Simulation summary

We ran HSE06 on h-MgO (P = 2 GPa) and found that its computed E_gap is 5.15 eV. Experimentally, MgO (Fm-3m) at ambient pressure has a band gap of 7.77 eV (reflectance).

We ran HSE06 on PbSnS2 (P21/m) and found that its computed E_gap is 1.12 eV. As measured, PbSnS2 (Pnma) has an optical gap of 1.05 eV.

We ran HSE06 on ordered BaW0.5Mo0.5O4 (I-4) and found that its computed E_gap is 5.85 eV.

We ran HSEsol+SOC on Hg2PdCu3 (P-3m1) and found that its computed E_gap is 0.00 eV.